Computed values

According to DFT-PBEsol, monoclinic AlGaSb2O8 [No. 3] has a static ε_r of 12.6. When unstrained MgSiN2 (Pna21) is measured, the static permittivity is 9.5 (powder). At the DFT-r2SCAN level, orthorhombic MgSiN2 (uniaxially strained by -1.2% along [100]) shows a static ε_r of 8.3. According to DFT-PBEsol, monoclinic GaAlS2Se [No. 8] (+1% (100) biaxial strain) has a static ε_r of 9.4. According to DFT-r2SCAN, tetragonal CsKNaH2F [No. 107] has a static ε_r of 10.1. According to DFT-PBEsol, tetragonal LiLa2AuO2Te2 [No. 115] (+1.5% (001) biaxial strain) (remark: doubtful) has a static ε_r of 22.3. At the DFT-PBEsol level, monoclinic Mg2ZnCdTe4 [No. 6] (+2.4% (001) biaxial strain) (remark: doubtful) shows a static ε_r of 9.9. At the DFT-PBEsol level, rhombohedral CaCdO2 [No. 166] shows a static ε_r of 16.9. At the DFT-PBEsol level, orthorhombic MgCdZn3Se5 [No. 44] (remark: doubtful) shows a static ε_r of 9.9. When BaMoO4 (I41/a) is measured, the static permittivity is 8.6 (polycrystal, microwave dielectric measurement). According to DFT-PBEsol, tetragonal BaMoO4 [No. 141] has a static ε_r of 7.6. In the lab, unstrained La2O3 (P-3m1) shows a static permittivity of 30 (approximate value). According to DFT-r2SCAN, hexagonal La2O3 [No. 164] (uniaxially strained by -3% along [11-20]) has a static ε_r of 25.4. At the DFT-r2SCAN level, tetragonal CsRbGa2O4 [No. 82] shows a static ε_r of 10.1. According to DFT-PBEsol, tetragonal MgCdZn2Se4 [No. 121] (remark: doubtful) has a static ε_r of 9.7. At the DFT-PBEsol level, trigonal Ba2SrS3 [No. 164] shows a static ε_r of 13.6. Experiment gives unstrained KNbO3 (Amm2) a static permittivity of 700 (293 K, approximate value). According to DFT-PBEsol, rhombohedral KNbO3 [R3m] (+1.5% uniaxial strain along [1-100], other dimensions held) has a static ε_r of 38.9. According to DFT-r2SCAN, monoclinic K4BaSnSe2Te2 [No. 6] has a static ε_r of 9.2. Measurements on ZrO2 (phase not stated) find a static permittivity of 25 (gate dielectric). According to DFT (LDA), anatase-type ZrO2 [No. 141] has a static ε_r of 14.8. According to DFT-PBEsol, Li2AgBiBr6 [R3] (+1% biaxial strain in the (0001) plane) has a static ε_r of 14.4. According to DFT-r2SCAN, monoclinic GaAl3PAs3 [No. 8] has a static ε_r of 10.7. According to DFT-r2SCAN, In2AlGaS6 [P1] (on the lattice of In2AlGaSe6) has a static ε_r of 9.4. According to DFT-r2SCAN, tetragonal NaCuC2 [No. 123] ((110) in-plane biaxial strain of +2%, no out-of-plane cell relaxation) (remark: doubtful) has a static ε_r of 6.3. According to DFT-PBEsol, Ba2AlVO6 [Fm-3m] has a static ε_r of 52.6. According to DFT-PBEsol, orthorhombic Ca2ThTe2S2 [No. 65] (remark: doubtful) has a static ε_r of 16.7. According to DFT-PBEsol, tetragonal MgAl2Se4 [No. 111] has a static ε_r of 8.4. According to DFT-r2SCAN, monoclinic Fr2CsK3Cl6 [No. 12] has a static ε_r of 5.4. At the DFT-r2SCAN level, Au2Ga2Se3S [Cm] shows a static ε_r of 9.5. In experiments on unstrained GeO2 (P42/mnm), the static permittivity is 14.5 (single crystal, in the basal plane, infrared reflectance). At the DFT-PBEsol level, rutile GeO2 (uniaxially strained by +2% along [110]) shows a static ε_r of 15.1. According to DFT-PBEsol, tetragonal Ba2PtH4 [No. 139] has a static ε_r of 15.0. At the DFT-r2SCAN level, tetragonal In2Al3PAs4 [No. 119] (under 4 GPa) shows a static ε_r of 11.2. At the DFT-r2SCAN level, rhombohedral Li3NbSe3Te [No. 160] shows a static ε_r of 4.5. Measurements on Sc0.4Al0.6N (wurtzite, P63mc) find a static permittivity of 28 (film, along c, resonator static capacitance fitted with FEM). According to DFT-r2SCAN, orthorhombic ordered Sc0.4Al0.6N [No. 44] has a static ε_r of 10.3. At the N12 level, trigonal Sr3Se2Te [No. 164] shows a static ε_r of 12.6. At the DFT-PBEsol level, tetragonal SnHg2ZnS4 [No. 121] shows a static ε_r of 19.3.